Simulation summary

r²SCAN+D3(BJ) predicts that the (100) surface of Hg2ZnTe3 (space group I-4m2) (11.2 Å film) has a VBM depth below vacuum of 5.1 eV. rev-vdW-DF2 gives a (110)-oriented surface of Sn2CaS3 (space group I4/mmm) (film thickness 8.6 Å) a VBM depth below vacuum of 4.2 eV. HSE06 gives a B-for-O substitution in NbLiO2 (space group P6_3/mmc) (1/16 substitution) (remark: doubtful) a total magnetic moment per cell of 0.405 Bohr magnetons and a highest spin magnetic moment among all atomic sites of 0.092 Bohr magnetons. HSE06+D3(BJ) predicts that Se substituting for I (site 3 of 4) in HgI2Cl (space group P1) (1 in 16) (remark: doubtful) has a computed largest eigenvalue gap in the neighborhood of the Fermi level of 1.456 eV. HSE06 gives the (11-20) surface of BaAgP (space group P63/mmc) (11.1 Å film) a VBM depth below vacuum of 3.6 eV. PBEsol gives a (100)-oriented surface of InAg3Ba (space group I4mm) (film thickness 5.0 Å) a surface energy γ of 0.7 J/m^2. OFR2 predicts that a (101)-oriented surface of RhLaAsF (space group P4/nmm) (film thickness 7.3 Å) has a VBM depth below vacuum of 2.9 eV. PBEsol gives a Co-for-Cu substitution (site 6 of 6) in AlCu6Ti3 (space group Amm2) (8.33% Co doping) an electronic density of states near the Fermi level (within about 0.4 eV) of 0.684 states/eV per atom, a total magnetic moment per cell of 0.002 Bohr magnetons and a highest spin magnetic moment among all atomic sites of 0.002 Bohr magnetons. optB88-vdW predicts that a neutral vacancy on the Ta sublattice in TaLi3O4 (space group C2/m) (48-site supercell) has a computed largest eigenvalue gap in the neighborhood of the Fermi level of 2.236 eV and a computed occupied-unoccupied gap of 0.000 eV. As measured, undoped TaLi3O4 (alloy, Fm-3m) has a band gap of 4.65 eV. HSE06 gives Ag4SiSe4 (space group Cm) (remark: doubtful: it includes the strain energy of another functional's geometry) a heat of formation of -0.2 eV atom⁻¹. r²SCAN gives a Cu-for-Pd substitution (next to 8 Pd and 4 Sc) in Pd6HfSc (space group P4/mmm) (1/24 substitution) (remark: doubtful) a substitutional energy of 0.6 eV. PBEsol gives BiGaSn5In (space group P4/mmm) an optical reflectivity at a wavelength of 589 nm of 87.06 %, an index of refraction n for 589 nm light of 1.619, an absorption index k at 589 nm of 6.569, an index of refraction n for 193 nm light of 0.180 and an absorption index k at 193 nm of 2.098. r²SCAN gives neutral Sc on the La site in Al2ScLa (space group Fm-3m) (64-atom supercell, referenced to the pure elements) an E_f of 0.0 eV. HSE06 predicts that TiAg2MgS4 (space group I-4) has a heat of formation of -1.0 eV atom⁻¹. HSE12s gives KNa2GaH6 (space group Fm-3m) (remark: doubtful: the cell and its end members may not have kept one structure) an energy relative to the composition-weighted average of K3GaH6 and Na3GaH6 in their Fm-3m forms of 114.0 meV per atom. r²SCAN+rVV10 gives PtVSnS6 (space group Cm) a highest spin magnetic moment among all atomic sites of 1.231 Bohr magnetons.